With r²SCAN, we obtain for Ru3PdAl4 (Im-3m) a V/N of 13.4 A^3/atom. Calculations on HfZrIn (I4mm) with HSE yield a V/N of 22.5 A^3/atom. Calculations on SrIn2I4 (C2/m) ((010) in-plane biaxial strain of -0.8%) with r2SCAN+rVV10 yield a V/N of 41.4 A^3/atom. With r2SCAN+D4, we obtain for Al6PAs3Sb2 (P3m1) a V/N of 24.3 A^3/atom. With BEEF-vdW, we obtain for Ag4Al3 (Immm) (+2% biaxial strain in the (001) plane) a V/N of 17.7 A^3/atom. With HSE, we obtain for GaAlAsSb (Pmc21) a V/N of 25.9 A^3/atom. Calculations on Mg2CdSe2Te (Cmc21) with HSE yield a V/N of 29.2 A^3/atom. With GGA-PBEsol, we obtain for ScNiAs (F-43m) ((001) in-plane biaxial strain of -1.5%) a V/N of 15.6 A^3/atom. Calculations on In2GaAsSb2 (Imm2) with DFT-LDA yield a V/N of 29.5 A^3/atom. Calculations on Ti2MnFePt4 (Cmmm) with r²SCAN yield a V/N of 14.7 A^3/atom. As measured, unstrained MgTe (P63mc) has a volume of 32.42 Å³/atom (diffraction). Calculations on zinc-blende MgTe ((111) in-plane biaxial strain of -1%) with WC yield a V/N of 33.0 A^3/atom. With AM05, we obtain for NaCuHgSnS4 (I-4) a V/N of 23.8 A^3/atom.